LDA gives CrAgSeTe (R3m, no. 160) a magnetic moment of 0.75 μB/atom. AM05 predicts that thortveitite-type Mn2P2O7 (C2/m) has a magnetic moment of 0.91 μB/atom. PBEsol+U predicts that VBiPb2O6 (P4/mmm, no. 123) (remark: not the ground state) has a magnetic moment of 0.10 μB/atom. r²SCAN predicts that SrAs2V2O8 (R-3) has a magnetic moment of 0.00 μB/atom. PBEsol predicts that Co2Mo (Fd-3m, no. 227) (uniaxial ε_[001] = +1.5%, ε⊥ = 0) (remark: doubtful) has a magnetic moment of 0.49 μB/atom. PBEsol gives Fe2Si (P6_3/mmc, no. 194) a magnetic moment of 1.05 μB/atom. r²SCAN gives V3Mn3YGe6 (P6mm, no. 183) (at the lattice parameters of YMn3Nb3Ge6) a magnetic moment of 0.86 μB/atom. When unstrained CoSrO3 (cubic perovskite, Pm-3m) is measured, the saturation moment per atom is 0.5 μB. PBE gives perovskite CoSrO3 (under biaxial strain of -2% in the (001) plane) a magnetic moment of 0.51 μB/atom.